With r2SCAN+D3(BJ)-ATM, we obtain for Cs2 F6 K1 Mo1 [Fm$\bar{3}$m] a magnetization M of 0.3 μ_B/atom.

With DFT (LDA), we obtain for Co1 Pt8 [I4/mmm] a magnetization M of 0.4 μ_B/atom.

Calculations on MnGa2 [P4/mmm] with DFT-PBEsol yield a magnetization M of 0.4 μ_B/atom.

Calculations on Cu1 F6 Sn1 [P$\bar{1}$] (-4.5% uniaxial strain along [010]) with r2SCAN+rVV10 yield a magnetization M of 0.1 μ_B/atom.

Calculations on Ag8 Mn1 [I4/mmm] with DFT-PBEsol (remark: not the ground state) yield a magnetization M of 0.5 μ_B/atom.

With DFT (r2SCAN), we obtain for As2 Fe2 O7 [C2/m] (on the lattice of Fe2P2O7) a magnetization M of 0.7 μ_B/atom.

With DFT (r2SCAN), we obtain for C2 Fe1 N2 S2 [C2/m] (remark: not the ground state) a magnetization M of 0.6 μ_B/atom.

In experiments on MnCoNiSn (F-43m), the saturation moment per atom is 1.2 μB (5 K, magnetisation isotherm to 50 kOe). With hybrid DFT (HSE06), we obtain for quaternary Heusler MnCoNiSn a magnetization M of 1.5 μ_B/atom.